{"compound": "orthorhombic silver tantalum sulfide (AgTaS3)", "space_group": "Pnma", "method": "PBEsol", "bulk modulus K [GPa]": 37}
{"compound": "Co3PtSi4", "space_group": "R3", "method": "PBEsol", "volume per atom [Å^3/atom]": 11.5}
{"compound": "monoclinic NaOH", "space_group": "P2_1/m", "system": "(010) surface plane, film thickness 11.8 Å", "method": "r2SCAN+D3(BJ)", "electron affinity χ [eV]": 1.11}
{"compound": "rhombohedral PbSnSTe", "space_group": "R3m", "system": "(11-20) surface plane, film thickness 8.8 Å", "method": "PBE", "electron affinity χ [eV]": 3.60}
{"compound": "rhombohedral ZnHgSTe", "space_group": "R3m", "method": "PET-OMat-S (machine-learned potential)", "ω_max(Γ) of the simulation cell [cm^-1]": 281.5}
{"compound": "TaWN2", "space_group": "P3m1", "system": "(11-20) surface, 7.6 Å film", "method": "PBE", "remark": "doubtful: it includes the strain energy of another functional's geometry", "surface energy σ [J m⁻²]": 1.26}
{"compound": "monoclinic niobium arsenide (NbAs)", "space_group": "Cc", "method": "PBE", "volume per atom [Å^3/atom]": 17.7, "expt.": "NbAs (I41md): volume 17.39 Å³/atom (diffraction)"}
{"compound": "hexagonal tungsten sulfide (WS2)", "space_group": "P6_3/mmc", "method": "rev-vdW-DF2", "remark": "doubtful: it includes the strain energy of another functional's geometry", "E_form [eV atom⁻¹]": -1.01, "expt.": "formation enthalpy -259.4 kJ/mol (thermochemical tables)"}
{"compound": "hexagonal Rh-Co compound RhCo", "space_group": "P-6m2", "system": "(11-20) surface plane, film thickness 7.9 Å", "method": "PBEsol", "remark": "doubtful", "electronic DOS in a window of about ±0.2 eV centered on the Fermi energy [states/eV per atom]": 1.403}
{"compound": "monoclinic AlInB6N4P4", "space_group": "Pm", "method": "PBE+D3(BJ)", "remark": "doubtful: the cell and its end members may not have kept one structure", "E_mix (ref. InB3N2P2 and AlB3N2P2, both P21/m) [meV atom⁻¹]": 13.89}
{"compound": "trigonal Ga2NP", "space_group": "P3m1", "system": "(11-20) surface plane, film thickness 7.0 Å", "method": "r²SCAN", "calculated bandgap [eV]": 1.39}
{"compound": "cubic Al-Ru compound Al2Ru", "space_group": "Fm-3m", "system": "(110) surface plane, film thickness 8.2 Å", "method": "optB88-vdW", "calculated bandgap [eV]": 0.00, "expt.": "bulk Al2Ru (Fddd): band gap 0.3 eV (polycrystal, 95% dense, Arrhenius fit of resistivity above 500 K)"}
{"compound": "zincblende CdO", "system": "(110) surface plane, film thickness 10.8 Å", "method": "PBE+D3", "remark": "doubtful: it includes the strain energy of another functional's geometry", "surface energy σ [J m⁻²]": 0.98, "expt.": "CdO (Fm-3m): mean surface energy 0.5 J/m² (rough surface enthalpy from heat of dissolution of powder, heat of solution calorimetry)"}
{"compound": "rhombohedral tantalum vanadium carbide (TaVC2)", "space_group": "R-3m", "system": "molybdenum at the tantalum position, 1 out of 7", "method": "PBEsol", "substitutional energy [eV]": 1.32}
{"compound": "orthorhombic ordered Hf0.5Zr0.5Al3", "space_group": "Cmcm", "method": "MACE-MPA-0 (machine-learned potential)", "shear modulus (VRH average) [GPa]": 81.90, "Young's modulus (Voigt–Reuss–Hill average) [GPa]": 199.9, "ω_max(Γ) of the simulation cell [cm^-1]": 383.7, "E_mix (ref. ZrAl3 and HfAl3, both I4/mmm) [meV atom⁻¹]": -0.492, "Poisson's ratio (Hill)": 0.220, "speed of sound (longitudinal, polycrystalline) [km s⁻¹]": 6.588}
{"compound": "tetragonal GeSi2C2Sn", "space_group": "I-4m2", "system": "(100) surface plane, film thickness 6.9 Å", "method": "PBEsol", "electronic DOS in a window of about ±0.2 eV centered on the Fermi energy [states/eV per atom]": 0.226}